Crystal  Symmetry  Case  Theory  Remark  Bulk modulus [GPa]  measured
Pb3HfTi2O9  Pmm2  -  GGA-PBEsol  -  109  -
Hg4TeSe3  P-43m  -  PET-OMAD-S (machine-learned potential)  -  47  -
ordered Ca0.5Ba0.5HfO3  P4/mmm, #123  -  SevenNet-l3i5+D3(BJ) (machine-learned potential)  -  167  -
CdO  P42/mnm  -  GGA-PBEsol  -  92  CdO (Fm-3m): bulk modulus = 147 GPa (powder, high-pressure X-ray diffraction)
AlGa5N6  Cm, #8  -  PET-OMAD-S (machine-learned potential)  -  185  -
ordered VSe0.5S0.5  P-6m2, #187  -  MACE-MPA-0 (machine-learned potential)  not the ground state; doubtful: it relaxed to a cell whose proportions differ from the given one's by over 8%  85  -
Ni2PtCo  Pmmm, #47  -  EAM (force field)  -  196  -
MgZn5O6  R3  -  SevenNet-0 (machine-learned potential)  -  131  -
VO (vanadium monoxide)  Pm-3m, #221  -  GGA-PBEsol  -  284  -
SnSiO4  Cmmm  on the lattice of SnGeO4  r²SCAN  -  174  -
CsScF4  I-4m2  -  SevenNet-l3i5 (machine-learned potential)  -  13  -
MnCdO2  C2/m, #12  -  PET-OMat-S (machine-learned potential)  doubtful  131  -